{"compound": "orthorhombic W5Ti2", "space_group": "No. 69", "system": "-1% strain applied along the [100] axis", "method": "DFT-PBEsol", "lattice constant a [Å]": 3.115, "unit cell dimension b [Å]": 4.497, "lattice parameter c [Å]": 31.21, "ρ [g/cm³]": 15.42, "average nearest-neighbor distance ⟨d_NN⟩ [Å]": 2.712, "shortest bond length from W to its first coordination sphere [Å]": 2.702}
{"compound": "Mg2AgCd", "space_group": "Fm-3m", "system": "at 8 GPa", "method": "DFT-PBEsol", "lattice constant a [Å]": 6.492, "ρ [g/cm³]": 6.528, "average nearest-neighbor distance ⟨d_NN⟩ [Å]": 2.811}
{"compound": "orthorhombic Nb3TaN4", "space_group": "No. 25", "method": "DFT-PBEsol", "lattice constant a [Å]": 2.932, "unit cell dimension b [Å]": 5.721, "lattice parameter c [Å]": 5.078, "ρ [g/cm³]": 10.05, "average nearest-neighbor distance ⟨d_NN⟩ [Å]": 2.211}
{"compound": "Na3MnCPO7", "space_group": "P21/m", "system": "+0.8% uniaxial strain along [010]", "method": "DFT-PBEsol", "lattice constant a [Å]": 5.139, "unit cell dimension b [Å]": 6.791, "lattice parameter c [Å]": 8.961, "ρ [g/cm³]": 2.962, "average nearest-neighbor distance ⟨d_NN⟩ [Å]": 1.695, "shortest bond length from Mn to its first coordination sphere [Å]": 2.068, "experimental value": "Na3MnCPO7 (P21/m): a = 8.986, b = 6.736, c = 5.16 Å (300 K, powder X-ray diffraction, on the paper's own axes); unstrained Na3MnCPO7 (sidorenkite, P21/m): density 2.98 g/cm³ (X-ray cell)"}